First-principles data

Compound, Space group, Theory, Remark, Volume [Å³/atom], observed
monoclinic tin selenohypodiphosphate (Sn2P2Se6), P21/c, r2SCAN meta-GGA, -, 26.9, volume = 25.25 Å³/atom (diffraction)
trigonal bismuth telluroiodide (BiTeI), P3m1, HSEsol, -, 37.5, -
A-type Pr2O3, P-3m1, BEEF-vdW, -, 16.4, Pr2O3 (P321): volume = 15.40 Å³/atom (diffraction)
orthorhombic Ag2GeS3, Cmc21, B3LYP, -, 24.1, volume = 22.06 Å³/atom (diffraction)
skutterudite rhodium triarsenide, -, "r2SCAN, at 300 K with vibrations", -, 19.3, volume = 18.86 Å³/atom (diffraction)
orthorhombic Ba5(BO3)3F, Pnma, r2SCAN meta-GGA, -, 16.2, "volume = 16.12 Å³/atom (293 K, diffraction)"
monoclinic Pb3Bi(PO4)3, Cc, optB88-vdW, -, 15.0, -
monoclinic rubidium carbonate (Rb2CO3), P21/c, B3LYP, -, 19.4, volume = 17.98 Å³/atom (diffraction)
monoclinic aluminum iodide (AlI3), P21/c, B3LYP, it relaxed far from the starting structure, 162.5, volume = 41.17 Å³/atom (diffraction)
strontium carbide-I, -, revTPSS, -, 19.1, volume = 19.09 Å³/atom (diffraction)
rhombohedral beryllium silicate (Be2SiO4), R-3, DFT (PBE), -, 9.0, volume = 8.82 Å³/atom (diffraction)
rock-salt europium sulfide, -, "r2SCAN+rVV10, at 300 K with vibrations", -, 25.2, volume = 26.58 Å³/atom (diffraction)
hexagonal diiron phosphide (Fe2P), P-62m, r2SCAN+D3, -, 10.8, volume = 11.46 Å³/atom (diffraction)
orthorhombic Eu3In2P4, Pnnm, HSE06+D3, -, 24.4, "volume = 25.59 Å³/atom (90 K, diffraction)"
NiAs-type PtPb, -, optB86b-vdW, -, 22.5, volume = 21.49 Å³/atom (diffraction)
stannite copper zinc germanium selenide, I-42m, RPBE, -, 23.5, volume = 21.73 Å³/atom (diffraction)